First-principles data

boron nitride (space group R3m) by HSE -> calculated least direct gap 9.19 eV [measured: BN (hexagonal (h-BN), P63/mmc): smallest direct gap = 6.4 eV (film, 300 K, photocurrent spectroscopy)]
Ga11N11HF (space group Pmn21) by HSE06+D3 -> net magnetic moment 0.00 μB per atom
Zn₄Ni (space group Im-3m), (211) surface, spin-unpolarized by r²SCAN -> work function 4.37 eV
Hf₄ScN₄ (space group C2/m) by r²SCAN -> density 11.76 g/cm³, energy above competing phases 47 meV/atom, cohesive energy 7.19 eV/atom, states at Fermi level 0.36 per eV per atom
AlInLiSbN₄ (space group Pc) by r²SCAN+rVV10 -> formation energy -0.51 eV per atom
Ba2FePdCuZnAs4 (space group Pccm) by r²SCAN -> bulk modulus 62 GPa
rhombohedral molybdenum diboride, (01-15) surface by r²SCAN -> work function 4.42 eV
Nb₃Ru₂Ba₆TlO₁₈ (space group P-3m1) by r²SCAN+rVV10, for its lowest face -> surface energy 0.20 J/m², work function 3.61 eV